DFT results

At the DFT-LDA level, Zr at the Hf position (ZrHf) in HfTi<sub>2</sub>CN<sub>2</sub> in P-3m1 (x_Zr = 25%) shows an average DOS within approximately ±0.4 eV of the Fermi level of 0.340 states/eV per atom.

According to MACE-MPA-0 (machine-learned potential), a neutral As vacancy (site 1 of 7) in In3Al5PAs7 in R3m (48-atom cell, from the pure elements) has a formation enthalpy of 3.52 eV.

According to HISS, the (010) AgScF<sub>4</sub> surface in P2<sub>1</sub>/c (film 7.8 angstroms in thickness) (remark: doubtful: it includes the strain energy of another functional's geometry) has a γ<sub>surf</sub> of 0.54 J/m2.

At the hybrid DFT (HSE06) level, Fe<sub>25</sub>Al<sub>2</sub> in I4/mmm (middle dopant–dopant configuration) (remark: doubtful: it includes the strain energy of another functional's geometry) shows a defect pairing energy (negative when pairing is favourable) of 50.20 eV.

At the WC level, the (111) PtLi<sub>2</sub>H<sub>6</sub> surface in Fm-3m (film 11.4 angstroms in thickness) shows an electron affinity (EA) of 3.05 eV.

According to hybrid DFT (HSE06), a neutral Ga vacancy in a sheet of GaSF (48-atom cell) has a height difference Δz between the highest and lowest atoms of 2.963 Å, a mean outward relaxation of the nearest neighbours around the defect of -1.960 Å and a largest atomic shift in the host crystal of 1.960 Å.

According to r2SCAN+SOC, the (110) GaZn<sub>4</sub>Pt<sub>5</sub> surface in P4/mmm (film 8.0 angstroms in thickness) has a calculated band gap E<sub>g</sub> of 0.00 eV.

At the DFT (PBEsol) level, a neutral P vacancy (site 1 of 2) in In3PAsSb in P-4m2 (24-atom cell, from the pure elements) shows a formation enthalpy of 1.68 eV.

According to PET-OMat-S (machine-learned potential), Ni3Pd3C2 in C2 has a mean atomic volume of 11.6 Å³/atom.

According to DFT (r2SCAN), P at the As position (PAs) in a sheet of Ni<sub>5</sub>AsTe<sub>2</sub> (1/4 substitution) (remark: doubtful: the reference from which the result counts may be unsound) has a substitutional energy of -0.89 eV.

According to optB88-vdW, L12 Pd<sub>3</sub>Ti has an average DOS within approximately ±0.4 eV of the Fermi level of 0.924 states/eV per atom.

According to HSE03, ordered ZrS<sub>1.5</sub>Se<sub>0.5</sub> in C2/m has a calculated minimum direct band gap of 1.366 eV.

At the DFT (r2SCAN) level, a neutral vacant O site (Va<sub>O</sub>) (next to 3 Ca and 3 V) in VCa<sub>2</sub>O<sub>3</sub> in C2/m (calculated in a cell of 48 atoms) shows a net magnetic moment of the simulation cell (spin only) of 0.000 Bohr magnetons and a largest local magnetic moment (spin contribution) of 2.330 Bohr magnetons.

At the hybrid DFT (HSE06) level, CoIr<sub>2</sub>Mo in Amm2 shows an average DOS within approximately ±0.4 eV of the Fermi level of 0.391 states/eV per atom, a spin polarization near E<sub>F</sub> of 22.48 % and a largest local magnetic moment (spin contribution) of 2.070 Bohr magnetons.

According to DFT-LDA, ordered Li<sub>2</sub>S<sub>0.5</sub>Se<sub>0.5</sub> in P4/mmm has a mean high-frequency relative permittivity of 4.151, a directionally averaged long-wavelength refractive index of 2.037 and a n<sub>e</sub> − n<sub>o</sub> of 0.001.

At the vdW-DF2 level, the (100) Al<sub>2</sub>Zr<sub>3</sub> surface in P4<sub>2</sub>/mnm (film 7.6 angstroms in thickness) shows an average DOS within approximately ±0.2 eV of the Fermi level of 1.323 states/eV per atom.

According to SevenNet-0 (machine-learned potential), a neutral vacant Al site (VAl) (next to 6 Al, 3 Mo and 3 Nb) in AlMoNb<sub>2</sub>C<sub>2</sub> in P3m1 (pure-element reservoirs, 48-atom supercell) has a formation enthalpy of 2.52 eV.

At the DFT (PBEsol) level, Ni<sub>2</sub>CoFe<sub>2</sub>Mn in P4/mmm shows a mean atomic volume of 10.5 Å³/atom.

At the DFT (PBEsol) level, a neutral Zn-on-Mg antisite (next to 8 Mg and 2 Zn) in BaMg11Zn in P-1 (26-atom cell, from the pure elements) shows a formation enthalpy of -0.11 eV.

At the DFT (r2SCAN) level, a neutral V-on-Cr antisite in V2CrMn in Fm-3m (32-atom cell, from the pure elements) shows a formation enthalpy of -0.08 eV.

According to hybrid DFT (HSE06), ordered Si<sub>0.5</sub>Ge<sub>0.1875</sub>Sn<sub>0.3125</sub> in P1 has a calculated widest band gap in the vicinity of the Fermi level of 0.631 eV and a calculated HOMO-LUMO gap of 0.631 eV.

According to DFT (r2SCAN), Pd at the Ag position (PdAg) in CuAgNiCo in Pmm2 (1/8 substitution) has an a of 2.617 Å, a b of 4.350 Å, a unit-cell edge length c of 4.445 Å, an average distance from the dopant site to its 12 nearest neighbors of 2.604 Å and a relative change in volume per atom of -0.294 %.

According to DFT (PBEsol), the (110) BeGeSb<sub>2</sub> surface in I-42d (film 6.2 angstroms in thickness) has a γ<sub>surf</sub> of 0.80 J/m2.

According to DFT (r2SCAN), the (001) TiZrSi surface in I4/mmm (film 22.0 angstroms in thickness) has a γ<sub>surf</sub> of 1.83 J/m2.

As measured, InAgS2 (I-42d) has a band gap of 1.87 eV (300 K). At the vdW-DF level, chalcopyrite InAgS<sub>2</sub> shows a calculated widest band gap in the vicinity of the Fermi level of 0.679 eV and a calculated HOMO-LUMO gap of 0.679 eV.

According to r2SCAN+rVV10, In<sub>2</sub>SnTe<sub>4</sub> in C2/m has a mean atomic volume of 31.7 Å³/atom.

At the optB88-vdW level, ThCr2Si2-type Ru<sub>2</sub>BaAs<sub>2</sub> in I4/mmm shows an average DOS within approximately ±0.4 eV of the Fermi level of 0.419 states/eV per atom.

According to DFT (PBEsol), Ga<sub>2</sub>AlLa<sub>3</sub>Ca<sub>6</sub>N<sub>3</sub> in C2/m has a mean atomic volume of 23.2 Å³/atom.

According to PET-OMat-S (machine-learned potential), a neutral La vacancy (next to 4 Bi and 8 La) in La6AlBi in P4/mmm (32-atom cell, from the pure elements) has a formation enthalpy of 0.80 eV.

According to DFT (r2SCAN), Sn substituting for Mg in MgLa4Zn in P4/mmm (1 in 4) has a substitutional energy of -1.36 eV.

According to PBEsol+D3, a neutral vacant Se site (VSe) (next to 1 Al and 2 In) in AlIn<sub>4</sub>AgSe<sub>8</sub> in P-42m (pure-element reservoirs, 28-atom supercell) (remark: doubtful: it includes the strain energy of another functional's geometry) has a formation enthalpy of 2.31 eV.

At the DFT (r2SCAN) level, Ga at the Ge position (GaGe) in Sr<sub>2</sub>GeO<sub>4</sub> in Fddd (1/4 substitution) shows a net magnetic moment of the simulation cell (spin only) of 1 Bohr magnetons and a largest local magnetic moment (spin contribution) of 0.190 Bohr magnetons.